Calculations on Ni$_5$Co$_3$ (Cmmm) with WC yield a calculated band gap of 0.00 eV.

Calculations on Sr substituting for Hf in Hf2S (P63/mmc) (1 in 16) with MACE-MPA-0 (machine-learned potential) yield a substitution energy of 2.07 eV.

Calculations on the (100) surface of CaMgZn2Al (I-4m2) (10.5 Å film) with DFT-HSE06 yield a density of states within about 0.2 eV of the Fermi level of 0.438 states/eV per atom.

Calculations on CdNa$_2$SiS$_4$ (I$\bar{4}$2m) with DFT-r2SCAN yield a volume of 20.8 Å³ per atom.

Calculations on Zn$_7$Hf$_6$(10$\bar{1}$1) surface (R$\bar{3}$m) (4.4 Å film) with DFT-r2SCAN yield a surface energy of 1.90 J/m².

With DFT-r2SCAN, we obtain for CdPdCa(010) surface (Pnma) (8.6 Å film) (remark: doubtful) a density of states within about 0.2 eV of the Fermi level of 0.442 states/eV per atom.

With AM05, we obtain for the (100) surface of NbSiSb (P4/nmm) (3.6 Å film) a work function of 4.16 eV.

With PET-OMat-S (machine-learned potential), we obtain for Al$_2$GaIn$_3$N$_3$AsP$_2$ (P1) a bulk modulus of 85 GPa.

Calculations on InHf$_2$C(11$\bar{2}$0) surface (R3m) (8.2 Å film) with DFT-r2SCAN yield a mean distance to the nearest neighbour of 2.393 Å, a distance between the film's outermost nuclei of 6.507 Å and a shortest distance between two atoms of 2.113 Å.

With DFT-HSE06, we obtain for the (100) surface of SrScSn (P4/nmm) (4.8 Å film) (remark: doubtful: it includes the strain energy of another functional's geometry) a surface energy of 0.80 J/m².

Calculations on CsRbHgSn (Amm2) with N12 yield a calculated widest gap near the Fermi level of 0.232 eV and a calculated gap between filled and empty levels of 0.232 eV.

Experiment gives undoped ZnCd2Se3 (alloy, P63mc) a band gap of 1.99 eV (295 K, photoluminescence). Calculations on a Cu-for-Cd substitution in ZnCd$_2$Se$_3$ (Imm2) (1 in 10) with DFT-HSE06 yield a calculated widest gap near the Fermi level of 1.491 eV and a calculated gap between filled and empty levels of 0.000 eV.

Calculations on InSc$_2$YN$_4$(110) surface (Imma) (6.9 Å film) with DFT-HSE06 yield a calculated smallest direct gap of 2.249 eV.

With HSEsol, we obtain for Cd$_2$MgSTe$_2$ (P3m1) a calculated band gap of 1.20 eV.

Calculations on MgZnV2O6 (Amm2) with DFT (LDA) yield a largest spin moment on one atom of 0.976 μB.

With DFT-HSE06, we obtain for V$_2$Sc(110) surface (I4/mmm) (9.0 Å film) a work function of 3.99 eV.